RhPtCo3Al10 in Pm by PBEsol → density 5.300 g/cm³, mean distance to the nearest neighbour 2.439 Å, lattice constant a 4.978 Å, lattice constant b 4.158 Å, lattice constant c 11.51 Å, β of the conventional cell 101.7 °
NbGa2 in P6/mmm by PBEsol → density 8.151 g/cm³, mean distance to the nearest neighbour 2.633 Å, lattice constant a 4.444 Å, lattice constant c 2.767 Å, mean distance from the Ga site to its 3 nearest neighbours 2.566 Å
Ba2AsVO6 in Amm2 by PBEsol → density 5.073 g/cm³, mean distance to the nearest neighbour 1.949 Å, lattice constant a 6.476 Å, lattice constant b 3.658 Å, lattice constant c 13.72 Å, mean distance from the As site to its 4 nearest neighbours 1.845 Å
Cr2OSe in P-4m2 by LDA (remark: not the ground state) → density 5.621 g/cm³, mean distance to the nearest neighbour 2.038 Å, lattice constant a 3.206 Å, lattice constant c 5.719 Å, mean distance from the Cr site to its 2 nearest neighbours 1.909 Å
Zr6FeTe2 in P-62m by LDA → density 7.901 g/cm³, mean distance to the nearest neighbour 2.760 Å, lattice constant a 7.680 Å, lattice constant c 3.531 Å, mean distance from the Fe site to its 6 nearest neighbours 2.547 Å; vs experimental value: a = 7.752, c = 3.626 Å (single crystal, single-crystal diffraction)
SrPbHf2S6 in Amm2 by PBEsol → density 6.074 g/cm³, mean distance to the nearest neighbour 2.577 Å, lattice constant a 5.036 Å, lattice constant b 9.581 Å, lattice constant c 9.566 Å, mean distance from the S site to its 2 nearest neighbours 2.506 Å
CdFeCr4S8 in F-43m by PBEsol (remark: not the ground state) → density 4.197 g/cm³, mean distance to the nearest neighbour 2.348 Å, lattice constant a 10.00 Å, mean distance from the Cd site to its 4 nearest neighbours 2.442 Å
Rh2O3(II)-type In2O3 by PBE → density 7.187 g/cm³, mean distance to the nearest neighbour 2.169 Å, lattice constant a 8.081 Å, lattice constant b 5.589 Å, lattice constant c 5.681 Å, shortest distance from In to another atom 2.163 Å; vs experimental value: a = 7.929, b = 5.482, c = 5.59 Å (powder, on the paper's own axes); In2O3 (cubic, Tl2O3 type, Ia-3): density 7.143 g/cm³
CuScW2O8 in P2 by PBEsol → density 7.400 g/cm³, mean distance to the nearest neighbour 1.899 Å, lattice constant a 4.758 Å, lattice constant b 5.731 Å, lattice constant c 4.972 Å, β of the conventional cell 90.89 °
AuInS2 in P3m1 by PBE → density 5.868 g/cm³, mean distance to the nearest neighbour 2.491 Å, lattice constant a 4.180 Å, mean distance from the S site to its 4 nearest neighbours 2.611 Å
Ag2SnBr6 in Fm-3m by PBEsol → density 5.236 g/cm³, mean distance to the nearest neighbour 2.798 Å, lattice constant a 10.11 Å, mean distance from the Ag site to its 12 nearest neighbours 3.574 Å
MgGeSi2O6 in R3 by PBE → density 3.152 g/cm³, mean distance to the nearest neighbour 1.824 Å, lattice constant a 4.759 Å, lattice constant c 20.07 Å, mean distance from the Si site to its first shell of neighbours 1.790 Å
Pd3Ga2Sb2 in C2/m by PBE → density 8.226 g/cm³, mean distance to the nearest neighbour 2.570 Å, lattice constant a 13.00 Å, lattice constant b 3.994 Å, lattice constant c 6.199 Å, β of the conventional cell 118.2 °
BiTe in Fm-3m, +0.5% biaxial strain in the (110) plane by PBE → density 8.104 g/cm³, mean distance to the nearest neighbour 3.248 Å, shortest distance from Bi to its first shell of neighbours 3.248 Å, longest distance from Bi to its first shell of neighbours 3.269 Å, strain normal to the (110) plane -0.782 %; vs experimental value: unstrained BiTe (tsumoite, P-3m1): density 8.23 g/cm³
ZrSnSe2Te2 in P2/m by PBE+D3(BJ) → density 6.064 g/cm³, mean distance to the nearest neighbour 2.787 Å, lattice constant b 3.815 Å, lattice constant c 7.014 Å, mean distance from the Sn site to its 6 nearest neighbours 2.888 Å
Nb3AsP2 in Cc by r2SCAN → density 6.983 g/cm³, mean distance to the nearest neighbour 2.538 Å, lattice constant a 4.777 Å, lattice constant b 14.32 Å, lattice constant c 6.251 Å, β of the conventional cell 112.4 °
BaSnTi2O6 in P4mm by PBE → density 5.368 g/cm³, mean distance to the nearest neighbour 2.018 Å, lattice constant a 3.879 Å, lattice constant c 9.205 Å, mean distance from the Sn site to its 12 nearest neighbours 2.869 Å
Hf3PtSi4 in Pm by PBEsol → density 10.66 g/cm³, mean distance to the nearest neighbour 2.578 Å, lattice constant a 5.305 Å, lattice constant b 3.688 Å, lattice constant c 6.770 Å, β of the conventional cell 97.51 °
TiWN2 in P-6m2 by r2SCAN → density 10.79 g/cm³, mean distance to the nearest neighbour 2.145 Å, lattice constant a 2.878 Å, lattice constant c 16.72 Å, mean distance from the Ti site to its 6 nearest neighbours 2.165 Å
GaZn2 in I4/mmm by PBEsol → density 7.276 g/cm³, mean distance to the nearest neighbour 2.719 Å, lattice constant a 2.776 Å, mean distance from the Zn site to its 12 nearest neighbours 2.768 Å
SnCdTe2 in R-3m by PBEsol → density 6.978 g/cm³, mean distance to the nearest neighbour 3.045 Å, lattice constant a 4.364 Å, lattice constant c 21.05 Å, mean distance from the Cd site to its 6 nearest neighbours 3.019 Å
TiWO5 in Pmn21 by PBE → density 5.463 g/cm³, mean distance to the nearest neighbour 1.817 Å, lattice constant a 3.814 Å, lattice constant b 3.913 Å, lattice constant c 12.70 Å, mean distance from the Ti site to its 5 nearest neighbours 1.981 Å
CaCuOSe in Cmcm by PBE → density 4.927 g/cm³, mean distance to the nearest neighbour 2.233 Å, lattice constant a 3.409 Å, lattice constant b 13.61 Å, lattice constant c 5.770 Å, mean distance from the Se site to its 2 nearest neighbours 2.331 Å
Ge5C3 in P3m1, pressure: 12 GPa by r2SCAN → density 6.579 g/cm³, mean distance to the nearest neighbour 2.032 Å, shortest distance from Ge to its first shell of neighbours 1.872 Å, longest distance from Ge to its first shell of neighbours 2.773 Å, change in volume -19.38 %
Nb4CoSi in P4/mcc by PBE → density 7.912 g/cm³, mean distance to the nearest neighbour 2.566 Å, lattice constant a 6.195 Å, lattice constant c 5.016 Å, mean distance from the Co site to its 10 nearest neighbours 2.577 Å
Al2Mo in Fmmm by PBEsol → density 5.414 g/cm³, mean distance to the nearest neighbour 2.657 Å, lattice constant a 3.361 Å, lattice constant b 4.305 Å, lattice constant c 12.71 Å, mean distance from the Al site to its 8 nearest neighbours 2.730 Å
rock-salt BaS in Fm-3m, +1% uniaxial strain along [110] by PBEsol → density 4.378 g/cm³, mean distance to the nearest neighbour 3.172 Å, shortest distance from S to its first shell of neighbours 3.172 Å, longest distance from S to its first shell of neighbours 3.182 Å, mean transverse strain -0.297 %; vs experimental value: unstrained BaS (Fm-3m): density 4.25 g/cm³ (given as specific gravity)
HfTi3Si4 in Pmn21, Pmn21 ordering, 20% unlike pairs by r2SCAN → density 5.893 g/cm³, mean distance to the nearest neighbour 2.499 Å, lattice constant a 3.668 Å, lattice constant b 13.19 Å, lattice constant c 5.060 Å
CrBr2 in P-3m1, at 3 GPa by rVV10 → density 4.963 g/cm³, mean distance to the nearest neighbour 2.642 Å, shortest distance from Cr to another atom 2.642 Å; vs experimental value: CrBr2 (C2/m) at ambient pressure: density 4.37 g/cm³
ScNbPb4 in I422 by PBEsol → density 10.68 g/cm³, mean distance to the nearest neighbour 2.988 Å, lattice constant a 7.158 Å, lattice constant c 5.870 Å, mean distance from the Pb site to its 9 nearest neighbours 3.296 Å
HfCoNiSi2 in Cmme by PBEsol → density 8.942 g/cm³, mean distance to the nearest neighbour 2.345 Å, lattice constant a 5.227 Å, lattice constant b 9.614 Å, lattice constant c 5.208 Å
Sn3SiSe8 in C2/m by PBEsol → density 5.757 g/cm³, mean distance to the nearest neighbour 2.553 Å, lattice constant a 12.14 Å, lattice constant b 7.698 Å, lattice constant c 6.273 Å, β of the conventional cell 91.24 °